β-Ti3Au (Pm-3n) | rev-vdW-DF2 | density of states within about 0.4 eV of the Fermi level: 1.116 states/eV per atom
rhombohedral cadmium zinc sulfide CdZn2S3 (#146), point defect P_S (site 4 of 4), 1 in 12 | PBE (remark: doubtful) | net spin moment of the cell: 0.483 μB | largest spin moment on one atom: 0.100 μB
tetragonal intermetallic Fe5CoRhPd3 (#99) | r2SCAN+rVV10 | calculated band gap: 0.00 eV
(110)-oriented cubic zirconium platinum germanide ZrPtGe surface (#216), 10.8 Å film | HSE06@PBE | calculated smallest direct gap: 0.553 eV
BaSrNb6O12 (R3m) | r2SCAN | volume: 12.2 Å³/atom
rhombohedral bismuth indium selenide BiInSe3 (#160), freestanding sheet, 2 layers | HSE06@PBE (remark: doubtful) | electron affinity: 4.38 eV
monoclinic Ga3Te2Se (#8), freestanding sheet, 1 layer | PBE+D3(BJ) (remark: doubtful) | electron affinity: 3.73 eV
(010)-oriented monoclinic B2NAs surface (#12), 5.3 Å film | r2SCAN | electron affinity: 5.09 eV
Ge5SnSiC5 (Pm) | PBEsol | formation energy: 0.67 eV/atom
(001)-oriented scheelite-type ZrGeO4 surface, 13.2 Å film | PBE | electron affinity: 3.56 eV
trigonal Ga5AlP4As2 (#156), point defect Zn_Ga (site 2 of 5), 5% Zn | PBEsol | lattice constant a: 3.879 Å | lattice constant c: 19.26 Å | mean distance from the doped site to its 4 nearest neighbours: 2.349 Å | change in volume per atom: -0.164 %
monoclinic indium aluminum sulfide InAlS3 (#8), freestanding sheet, 2 layers | PBE+D3(BJ) | calculated band gap: 1.15 eV
hexagonal NbSeTe (#187) | PBE+D3(BJ) (remark: doubtful) | density of states within about 0.4 eV of the Fermi level: 0.809 states/eV per atom
monoclinic Ge3SnSi2N8 (#6) | PBEsol | volume: 12.3 Å³/atom
(100)-oriented tetragonal cobalt cadmium arsenide CoCdAs surface (#129), 10.0 Å film | PBEsol | surface energy: 0.84 J/m2
(11-20)-oriented trigonal Al2PAs surface (#156), 9.8 Å film | PBE | electron affinity: 4.02 eV
Zn2HfSnO6 (Cm) | PBE | energy of mixing from ZnSnO3 and ZnHfO3 in the C2/m structure: 3.931 meV/atom
(100)-oriented theta-Al2O3 surface, 11.5 Å film | PBEsol | ionization potential: 6.96 eV
monoclinic cadmium magnesium oxide CdMg3O4 (#6), point defect V_Cd^0, 32-atom cell | TPSS | net spin moment of the cell: 2 μB | largest spin moment on one atom: 0.341 μB
(001)-oriented tetragonal intermetallic AgAl surface (#141), 6.3 Å film | WC | work function: 4.41 eV
greenockite (CdS), point defect V_S^0, 36-atom cell | PBEsol | mean outward shift of the defect site's first shell of neighbours: -0.402 Å | largest shift of a host atom: 0.658 Å
hexagonal Na3Bi (#194), point defect V_Na^0 (11-fold site), 24-atom cell | HSE06 | calculated widest gap near the Fermi level: 0.268 eV | calculated gap between filled and empty levels: 0.000 eV [experiment: Na3Bi (bilayer (two triple layers), (001) oriented, P63/mmc): band gap 0.41 eV (few layers, film, 2 layers, 5 K, scanning tunnelling spectroscopy)]
Ti2Nb2C3N (I4/mmm) | r2SCAN | density of states within about 0.4 eV of the Fermi level: 0.308 states/eV per atom
(11-20)-oriented rhombohedral intermetallic ReRu surface (#166), 6.8 Å film | PBEsol | surface energy: 3.37 J/m2